First-principles data

| Crystal | Symmetry | Method | Result | measured |
|---|---|---|---|---|
| tetragonal KAgH2 | I-42d, tetragonal | HSE06 | calculated bandgap energy 3.22 eV | - |
| hexagonal YbZnSi | P63/mmc, hexagonal | HSE06 | E_f -0.46 eV atom⁻¹ | - |
| SrCaSeS | P4/mmm | vdW-DF-cx | E_f -2.17 eV atom⁻¹ | - |
| orthorhombic potassium hexafluoroantimonate(V) (KSbF6) | Ccce, orthorhombic | r²SCAN | ρ_calc 3.44 g/cm³; E_hull (compound itself excluded from the hull) -118 meV per atom; cohesive energy Ec 3.86 eV atom⁻¹ | KSbF6 (cubic, Ia-3): density = 3.457 g/cm³ |
| tetragonal Zn2NI | I-42d, tetragonal | r²SCAN | mean atomic volume 19.6 Å³ per atom | - |
| trigonal NaBiNi2O6 | P312, trigonal | HSE06 | calculated lowest direct bandgap 2.51 eV | - |
| monoclinic K4Na2TeO6 | P21/c, monoclinic | r²SCAN | mean atomic volume 15.4 Å³ per atom | volume = 15.38 Å³/atom (diffraction) |
| tetragonal RbNaPdH2 | P4/nmm, tetragonal | r²SCAN | mean atomic volume 19.1 Å³ per atom | - |